Computed values

Compound & Symmetry & Case & Functional & Result & experiment \\
\hline
Ag$_{2}$SiO$_{3}$ (silver metasilicate) & P2$_{1}$2$_{1}$2$_{1}$ & temperature: 300 & DFT (r2SCAN) & lattice thermal conductivity along [001] at room temperature obtained by solving the BTE with r2SCAN force constants 1.37 W/(m·K) & - \\
spinel MgRh$_{2}$O$_{4}$ & - & temperature: 300 & DFT (r2SCAN) & lattice thermal conductivity along [001] at room temperature obtained by solving the BTE with r2SCAN force constants 55.92 W/(m·K) & - \\
Al$_{6}$WO$_{12}$ (aluminum tungsten oxide) & P-1 & temperature: 300 & DFT (r2SCAN) & lattice thermal conductivity along [001] at room temperature obtained by solving the BTE with r2SCAN force constants 7.02 W/(m·K) & - \\
α-PbO2-type germanium dioxide & - & temperature: 300, grain: 20 & DFT (r2SCAN) & lattice thermal conductivity along [001] at room temperature obtained by solving the BTE with r2SCAN force constants 31.29 W/(m·K) & GeO2 (P42/mnm): thermal conductivity = 52.9 W/(m K) (film, 1100 nm, along c, 300 K, time-domain thermoreflectance) \\
SnSi & F-43m & temperature: 300 & r²SCAN+rVV10 & lattice thermal conductivity along [001] at room temperature obtained by solving the BTE with r2SCAN force constants 79.50 W/(m·K); increase in lattice thermal conductivity on isotopic purification at room temperature (dispersion-corrected r2SCAN) 26.8 % & - \\
GaSiSe & R-3m & temperature: 300 & r²SCAN+D4 & lattice thermal conductivity along [001] at room temperature obtained by solving the BTE with r2SCAN force constants 2.19 W/(m·K) & - \\
Y2O2Se & P63/mmc & temperature: 300 & r²SCAN+rVV10 & lattice thermal conductivity along [001] at room temperature obtained by solving the BTE with r2SCAN force constants 13.07 W/(m·K) & - \\
Be$_{5}$O$_{4}$F$_{2}$ & Amm2 & temperature: 300 & DFT (r2SCAN) & lattice thermal conductivity along [001] at room temperature obtained by solving the BTE with r2SCAN force constants 33.33 W/(m·K) & - \\
Sn$_{6}$Ge$_{7}$Te$_{10}$S$_{3}$ & R3 & temperature: 300 & r²SCAN+rVV10 & lattice thermal conductivity along [001] at room temperature obtained by solving the BTE with r2SCAN force constants 0.75 W/(m·K) & - \\
zircon-type lanthanum vanadate & - & temperature: 300 & DFT (r2SCAN) & lattice thermal conductivity along [001] at room temperature obtained by solving the BTE with r2SCAN force constants 10.08 W/(m·K) & - \\
ScBeAsS & P3m1 & temperature: 300, grain: 20 & r²SCAN+rVV10 & lattice thermal conductivity along [001] at room temperature obtained by solving the BTE with r2SCAN force constants 16.98 W/(m·K) & - \\
Al$_{2}$Ta$_{6}$O$_{11}$ (aluminum tantalum oxide) & P-3m1 & temperature: 300 & DFT (r2SCAN) & lattice thermal conductivity along [001] at room temperature obtained by solving the BTE with r2SCAN force constants 18.13 W/(m·K); κ$_{lat}$/α$_{linear}$ (r2SCAN, 300 K) 6.66 MW/m & - \\